DFT results

According to r²SCAN, Sr2SmTaO6 in P21/c has an electronic permittivity of 4.09, a lowest optical vibration at Γ of 79 cm⁻¹, a highest vibration at Γ, with the longitudinal shift of 789 cm⁻¹ and a mean frequency of the polar vibrations of 150 cm⁻¹.

At the r²SCAN level, RbYS2 in R-3m shows an electronic permittivity of 4.41, a lowest optical vibration of 78 cm⁻¹ and a top vibration frequency of 314 cm⁻¹.

According to r²SCAN, Ag3KSe2 in C2/m, #12 has an electronic permittivity of 8.07, a lowest optical vibration at Γ of 19 cm⁻¹ and a highest vibration at Γ, with the longitudinal shift of 171 cm⁻¹.

According to r²SCAN, YBi2O3Cl3 in Pmmn has an electronic permittivity of 4.83.

According to r²SCAN, tetragonal CsPb2Br5 in I4/mcm has an electronic permittivity of 4.44.

According to r²SCAN, KF3 in I4/mcm, #140 has an electronic permittivity of 2.49.

At the r²SCAN level, Na2O2 in P-62m, #189 shows an electronic permittivity of 2.36, a lowest optical vibration of 163 cm⁻¹, a highest vibration at Γ, with the longitudinal shift of 861 cm⁻¹ and a polar coupling factor 1/ε∞ − 1/ε0 of 0.234.

At the r²SCAN level, θ-Al2O3 in C2/m shows an electronic permittivity of 2.97, a lowest optical vibration at Γ of 198 cm⁻¹ and a highest vibration at Γ, with the longitudinal shift of 961 cm⁻¹. Experiment gives Al2O3 (sapphire, R-3c) an electronic permittivity of 3.071 (single crystal, extrapolated from visible refractive index, refractive index dispersion).

At the r²SCAN level, ScCN2H(CN2) in Cm, #8 shows an electronic permittivity of 3.87, a lowest optical vibration at Γ of 144 cm⁻¹ and a highest vibration at Γ, with the longitudinal shift of 3028 cm⁻¹.

According to r²SCAN, BiSbTeSe2 in R3m has an electronic permittivity of 22.18. As measured, BiSbTeSe2 (alloy, R-3m) has an electronic permittivity of 35 (in the basal plane, infrared reflectance and interference fringes).

At the HSE level, CsClF4 in I4/mcm, #140 shows an electronic permittivity of 2.11, a lowest optical vibration at Γ of 33 cm⁻¹ and a highest vibration at Γ, with the longitudinal shift of 683 cm⁻¹.

At the r²SCAN level, Ca3AsN in Pnma, #62 shows an electronic permittivity of 7.39, a lowest optical vibration at Γ of 41 cm⁻¹ and a highest vibration at Γ, with the longitudinal shift of 502 cm⁻¹.